HSE06 hybrid DFT gives Mg3MnTe4 (P-4m2) a theoretical band gap of 3.34 eV.
an optimally tuned hybrid with spin-orbit coupling gives hafnia (HfO2) (P-3m1) a theoretical band gap of 7.31 eV. In the lab, HfO2 (phase not stated) shows a band gap of 5.68 eV.
DD-RSH-CAM with spin-orbit coupling predicts that FeSi-type ruthenium monosilicide has a theoretical band gap of 0.40 eV. In the lab, it shows a band gap of 0.26 eV (electrical transport).
HSE06 hybrid DFT predicts that MgHg2CdSe4 (I-42m) has a theoretical band gap of 1.09 eV.
r2SCANh gives barium hexatitanate (BaTi6O13) (C2/m) a theoretical band gap of 4.17 eV.
r2SCAN+rVV10 gives SbAs3Te6 (P21/m) a theoretical band gap of 0.43 eV.
optB86b-vdW gives Li2TaN2F (Pmmn) a theoretical band gap of 1.71 eV.
HSE06 hybrid DFT predicts that ZnGa2GeN4 (Pmn21) has a theoretical band gap of 3.27 eV. As measured, ZnGa2GeN4 (alloy, P63mc) has a band gap of 3.02 eV.
r2SCAN meta-GGA predicts that Ti5N4 (titanium nitride) (C2/m) has a theoretical band gap of 0.00 eV.
HSE06 hybrid DFT gives Ca2Ga2O5 (calcium gallium oxide) (Ima2) a theoretical band gap of 4.02 eV.
DFT-LDA gives LaZn9Al2 (I41/amd) a theoretical band gap of 0.00 eV.
DD-RSH-CAM with spin-orbit coupling predicts that rubidium tetrafluoroaluminate (RbAlF4) (P-62m) has a theoretical band gap of 14.20 eV.